Simulation summary

MnSnNSb in P3m1 by r²SCAN -> magnetic moment 0.77 μB/atom
Mn6SnGeC2 in P4/mmm, under uniaxial strain of +1% in the [001] direction by GGA-PBE -> magnetic moment 0.65 μB/atom [experimental value: unstrained MnSn0.166667Ge0.166667C0.333333 (alloy, Pm-3m): saturation moment per atom 0.144 μB (1.8 K, isothermal magnetization M(H))]
Mn5MoO8 in C2 by r²SCAN -> magnetic moment 0.36 μB/atom
InMnO3 (indium manganese oxide) in P63/mmc, spin-polarized, FM by GGA-PBEsol -> magnetic moment 0.75 μB/atom
MnV2Cr3C8 (manganese vanadium chromium carbide) in Pmm2 by GGA-PBE -> magnetic moment 0.00 μB/atom
CdI2-type FeBr2, under uniaxial strain of -0.5% in the [11-20] direction by DFT-LDA -> magnetic moment 1.33 μB/atom [experimental value: unstrained FeBr2 (P-3m1): saturation moment per atom 1.416 μB (in a saturating field, 4.2 K, magnetization above the metamagnetic transition at 3.15 T)]
Sn2VSe6 (tin vanadium selenide), sheet by GGA-PBE -> magnetic moment 0.11 μB/atom
Hf-V-Ru compound Hf2V3Ru in P63/mmc by GGA-PBE -> magnetic moment 0.00 μB/atom
La2RuAlO6 in P4/mmm, at 1.5 GPa by GGA-PBEsol (remark: doubtful) -> magnetic moment 0.02 μB/atom
Nd2PtO4 in Cmmm, on the lattice of Nd2NiO4 by GGA-PBEsol -> magnetic moment 0.00 μB/atom
BaFe2GeO6 in Cc by r²SCAN -> magnetic moment 0.00 μB/atom
Rb2Li3VO4 in Ibam by r²SCAN -> magnetic moment 0.20 μB/atom
Li4NbCu3O8 (lithium niobium copper oxide) in C2/m, under biaxial strain of +4.5% in the (001) plane by GGA-PBEsol (remark: doubtful) -> magnetic moment 0.18 μB/atom
Fe3Mn6GeSi2 in P-3m1, under biaxial strain of -0.75% in the (0001) plane by GGA-PBEsol -> magnetic moment 0.54 μB/atom
Fe-Co-Pt-Ni compound Fe5Co3PtNi in Amm2, under biaxial strain of +2% in the (001) plane by GGA-PBE -> magnetic moment 1.90 μB/atom
BeMnPCl in Cm by DFT-LDA -> magnetic moment 0.00 μB/atom